Simulation summary

ScGa₂ intermetallic (space group Cmmm, #65) by r2SCAN+rVV10 (remark: with most of the surface rearranged) → elongation of the equilibrium crystal shape 1.03, ECS flatness 1.16, fraction of the Wulff shape covered by the predominant {hkl} family 21 %, weighted surface energy γ̄ (Wulff shape) 1.369 J m⁻², E_f of a 5 nm nanoparticle -0.404 eV atom⁻¹, particle sphericity from the Wulff construction 0.95
HfPd intermetallic (space group Cmcm, #63), (010) facet by r²SCAN → γ_surf 1.7 J m⁻²
barium cadmium sulfide Ba₂CdS₃ (space group Pnma, #62) by r2SCAN+rVV10 → cell volume per atom 28 Å³ per atom [experiment: volume 27.77 Å³/atom (diffraction)]
barium iridium oxide Ba₂IrO₅ (space group Pnma, #62) by r2SCAN+rVV10 → cell volume per atom 15 Å³ per atom